Calculated properties

* C (space group Fd-3m), -0.8% biaxial strain in the (001) plane: GGA-PBEsol theoretical band gap 3.92 eV [expt.: C (diamond, Fd-3m): band gap = 5.47 eV (undoped)]
* B2PSb (space group No. 160), uniaxial strain ε = -3% along [0001]: GGA-PBEsol lattice constant a 3.467 Å, lattice constant c 16.48 Å, density 5.062 g/cm³, mean distance to the nearest neighbour 2.008 Å, shortest distance from B to its first shell of neighbours 1.897 Å, longest distance from B to its first shell of neighbours 2.224 Å
* L12 TiPd3, uniaxial strain ε = -0.8% along [001]: GGA-PBEsol mean Fermi velocity 2.541 10⁵ m/s, Drude plasma energy (mean over directions) 2.620 eV, Drude plasma energy (in the basal plane) 2.638 eV, Drude plasma energy (along c) 2.586 eV, resistivity times mean free path, ρλ (mean over directions) 32.48 10⁻¹⁶ Ω m², resistivity times mean free path, ρλ (in the basal plane) 32.74 10⁻¹⁶ Ω m²
* CaCN2 (space group R-3m), +1.6% biaxial strain in the (0001) plane: GGA-PBEsol hole mass (harmonic mean over directions) 0.836 m_e, shear modulus (Hill average) 19.54 GPa, Young's modulus (Hill average) 53.53 GPa, elastic constant C11 96.65 GPa, elastic constant C12 32.82 GPa
* 9R Li (space group R-3m): GGA-PBEsol transverse speed of sound in a polycrystal 2.947 km/s, elastic Debye temperature 362.4 K [expt.: Li (cubic, Im-3m): transverse speed of sound = 2.706 km/s (0 K); Li (phase not stated): Debye temperature = 344 K (low temperature limit)]
* CsCl-type TiRu: GGA-PBEsol elastic Debye temperature 500.6 K
* fluorite-type niobium dihydride (space group No. 225), uniaxial strain ε = -2.4% along [001]: PET-OMat-S (machine-learned potential) lowest optical phonon at the zone centre (negative if imaginary) 1076 cm⁻¹
* zinc-blende CdTe (space group F-43m), -1% biaxial strain in the (110) plane: PBEsol+D3 hole mass (harmonic mean over directions) 0.132 m_e [expt.: unstrained CdTe (F-43m): hole mass = 0.72 mₑ (of the heavy hole)]